| Crystal | Symmetry | System | Theory | Remark | Result | experiment |
|---|---|---|---|---|---|---|
| Ru2NiCu | R-3m | - | GGA-PBEsol | - | a-axis length 2.599 Å; c-axis lattice parameter 25.26 Å; density 10.93 g cm⁻³; mean nearest-neighbor separation 2.554 Å | - |
| SrCoTeO2 | P4/mmm | - | GGA-PBE | - | density 5.608 g cm⁻³; mean nearest-neighbor separation 2.367 Å; a-axis length 4.195 Å; c-axis lattice parameter 5.150 Å; Te-site bond length averaged over the 2 nearest neighbours 2.575 Å | - |
| LaCuSbO | P4/nmm | - | r²SCAN | - | average DOS within approximately ±0.2 eV of the Fermi level 0.302 states/eV per atom | - |
| rock-salt VC | Fm-3m | at 3 GPa | DFT-LDA | - | V/N 8.5 Å3/atom | VC (Fm-3m) at ambient pressure: volume = 9.14 Å³/atom (diffraction) |
| Y3TaO7 | Cmcm | - | GGA-PBEsol | doubtful | conduction-band effective mass 0.95 m0 | - |
| TlCN2 | P63/mmc | - | GGA-PBEsol | doubtful | average DOS within approximately ±0.2 eV of the Fermi level 0.236 states/eV per atom | - |
| Ca2Cd2O3S | P4/mmm | - | GGA-PBE | doubtful | average DOS within approximately ±0.2 eV of the Fermi level 0.012 states/eV per atom | - |
| hcp Tc | - | - | r²SCAN | - | average DOS within approximately ±0.2 eV of the Fermi level 0.937 states/eV per atom; direction-averaged ωp 8.327 eV; bare in-plane plasma frequency ωp,ab 7.721 eV; c-axis Drude plasma frequency 9.423 eV; direction-averaged ρλ 4.887 10⁻¹⁶ Ω m²; basal-plane ρλ 5.629 10⁻¹⁶ Ω m² | - |
| BaSrTi2O6 | R3m | -2.4% biaxial strain in the (0001) plane | optB88-vdW | - | calculated energy band gap 2.20 eV | Ba0.5Sr0.5TiO3 (alloy, Pm-3m): optical gap = 3.96 eV (film) |
| FeCo2NiB4 | Pm | +1% uniaxial strain along [010] | GGA-PBE | - | calculated energy band gap 0.00 eV | - |
| As | Cmce | -1.5% uniaxial strain along [001] | r²SCAN | - | average DOS within approximately ±0.2 eV of the Fermi level 0.065 states/eV per atom | - |
| Cd2ZnSeTe2 | Imm2 | +3% biaxial strain in the (100) plane | GLLB-SC | - | calculated direct band gap 0.737 eV | - |
| MnS2 | Pa-3 | no spin | GGA-PBEsol | - | energy relative to the FM-initialized state 220.0 meV per Mn atom | - |
| ZrGe3O8 | C222 | - | HSE06@PBE | - | calculated energy band gap 3.90 eV | - |
| BaNiCrF7 | C2 | - | PBE+U | - | V/N 13.6 Å3/atom | - |
| Ti2TaNbB8 | Pmmm | +3% biaxial strain in the (100) plane | GGA-PBE | - | calculated energy band gap 0.00 eV | - |
| ZrTa2C3 | P-3m1 | +2.4% uniaxial strain along [0001], other dimensions held | GGA-PBEsol | - | average DOS within approximately ±0.2 eV of the Fermi level 0.297 states/eV per atom; strain energy Es 10.89 meV/atom; stress along the uniaxial loading direction (positive for tension) 12.47 GPa | - |
| In5AlN6 | P3m1 | - | PET-OMat-S (machine-learned potential) | - | V/N 15.2 Å3/atom | - |
| CeLi2P2 | P4/nmm | - | MACE-MPA-0 (machine-learned potential) | without LO-TO splitting | highest phonon wavenumber at q = 0 (without LO–TO splitting) 530 cm^-1 | - |
| TiTaN2 | R-3m | - | GGA-PBE | - | V/N 10.2 Å3/atom | - |
| ScInS2Se | P2/m | - | GGA-PBEsol | - | density 4.466 g cm⁻³; mean nearest-neighbor separation 2.562 Å; a-axis length 3.852 Å; lattice constant b 3.666 Å; c-axis lattice parameter 8.126 Å; conventional unit-cell parameter β 101.1 deg | - |
| Y4Ti3SnO14 | R-3m | - | r²SCAN | - | V/N 12.0 Å3/atom | - |
| ScAlO3 | C2/m | +1.6% biaxial strain in the (001) plane | GGA-PBEsol | - | wavenumber of the lowest-lying optical phonon at the Brillouin zone centre (negative if imaginary) 109.6 cm^-1; relative permittivity εr (electronic contribution, averaged over directions) 3.814; static refractive index n(0) averaged over directions 1.953 | - |
| spinel CoNi2O4 | Fd-3m | - | r²SCAN | - | magnetization M 0.71 μB/atom | - |